Compound	Space group	Case	Method	Remark	Result	experimental value
Mn2Co	I4/mmm, #139	-	r2SCAN meta-GGA	-	majority-minus-minority spin polarisation of the current 0.00 %; minimum plasma frequency over all directions 0.77 eV; largest principal plasma frequency 1.32 eV; ρλ figure of merit 97.0 10⁻¹⁶ Ω m²; ρλ along the best axis 82.3 10⁻¹⁶ Ω m²; resistivity–mean free path product along the least favorable axis 150.7 10⁻¹⁶ Ω m²	-
BaIrGa3	Imma	neutral Ir vacancy	r2SCAN meta-GGA	-	net moment change per monovacancy (ΔM_vac) 0.00 μB	-
Sc2Hf2GeSe8	C2/m, #12	-	r2SCAN meta-GGA	-	volumetric mass density 5.77 g/cc; ΔE vs. competing phases 38 meV atom⁻¹; E_coh 4.93 eV atom⁻¹	-
NaVO3	Pnma, #62	-	a learned potential, on a structure that the potential relaxed and DFT didn't	-	volume after relaxation with a machine-learning interatomic potential instead of DFT 13.58 Å^3/atom; E_f (MLIP energy and geometry, not DFT-relaxed) -2.330 eV atom⁻¹; ML-potential decomposition energy (negative if stable, structure relaxed by the potential and not by DFT) 76 meV atom⁻¹	volume 13.85 Å³/atom (diffraction); NaVO3 (C2/c): formation enthalpy -1145.8 kJ/mol (298 K)
YScSiS	Cmcm, #63	-	DFT (PBEsol)	-	volume per atom 19.0 Å^3/atom	-
Cd2SiTe4	I-4	-	a search for surface states (r²SCAN+rVV10)	-	calculated combined extension of occupied and unoccupied surface states into the gap 0.42 eV; calculated extent of occupied surface states into the band gap 0.39 eV; calculated in-gap extent of unoccupied surface states below the bulk CBM 0.04 eV	-
In4Si3P3N13	P-43n, #218	-	HSE06 hybrid DFT	-	calculated smallest direct gap 3.22 eV; calculated fundamental gap including spin–orbit effects 3.15 eV	-
CsSm2AsS2	P-3m1	-	r²SCAN+rVV10	4f moments left out	magnetization M 0.00 μB per atom	-
Mg2Ni2Ta2O9	P3c1, #158	V_{O} (q = 0), O-rich limit	r²SCAN+U	-	formation enthalpy 6.07 eV	-
Ba3Cu2In2O5Se2	I4/mmm, #139	-	r2SCAN meta-GGA	-	E_f -1.90 eV atom⁻¹	-
CsSrI3	Cmcm, #63	-	HSE06 hybrid DFT	-	calculated smallest direct gap 4.91 eV	-
CaCu31	Pm-3m	no spin	r2SCAN meta-GGA	-	volume per atom 11.9 Å^3/atom	-
Li3Ca2Rh9As7	P-6	-	r²SCAN+rVV10	-	magnetization M 0.00 μB per atom	-
AgS2 (010) surface	Pnnm, #58	slab: large	r2SCAN meta-GGA	-	oxygen adsorption energy calculated with the r²SCAN functional 1.50 eV; OH adsorption energy (r2SCAN) 0.93 eV; difference in adsorption energy (O minus OH) at the r2SCAN level 0.57 eV	-
CaLaAlSiO6	F-43m, #216	-	TASK	-	calculated Eg 5.79 eV	-
Ba2Sr3Ni2Sc4Si2O10	I4/mmm, #139	-	r2SCAN meta-GGA	-	E_f -2.84 eV atom⁻¹	-
Tl2TeO3	P2_1/c, #14	-	r2SCAN meta-GGA	-	volumetric mass density 7.52 g/cc; E_coh 3.48 eV atom⁻¹	-
α-BiTaO4	-	Zn_{Bi}	the study of a defect (r²SCAN, against HSE06's band edges)	-	E_f(defect) at EF = (EV + EC)/2 for the most favorable chemical potentials 1.05 eV	-
V13WS26	P-3, #147	-	r2SCAN meta-GGA	-	volumetric mass density 3.85 g/cc; ΔE vs. competing phases 60 meV atom⁻¹; E_coh 4.67 eV atom⁻¹; DOS at the Fermi level 0.30 per eV per atom	-
Sc2Se3 (001) surface	Fddd, #70	-	r²SCAN+rVV10	-	semi-local DFT electron affinity (EA) 4.34 eV; ionisation potential from a semi-local functional 5.23 eV	-
NaNb12C9S6	P-31m, #162	-	r2SCAN meta-GGA	-	average surface energy γ_avg of the Wulff particle 0.66 J/m2; Wulff area ratio A_{hkl}/A_total for the dominant form 70 %; flatness of the equilibrium crystal shape 5.01; elongation ratio of the Wulff shape 1; sphericity of the Wulff shape 0.61; formation energy at a particle size of 5 nm -0.791 eV atom⁻¹	-
Sr3Zn2Sc2As2O5	I4/mmm	-	r2SCAN meta-GGA	-	E_f -2.56 eV atom⁻¹	-
Pa5N7Te3	P4/nmm, #129	-	r2SCAN meta-GGA	-	magnetization M 0.00 μB per atom	-
TiO2-II	Pbcn	(111) surface, on: cation	r²SCAN+U	-	ΔE_ads(CO) at a metal/metalloid cation site -0.57 eV	-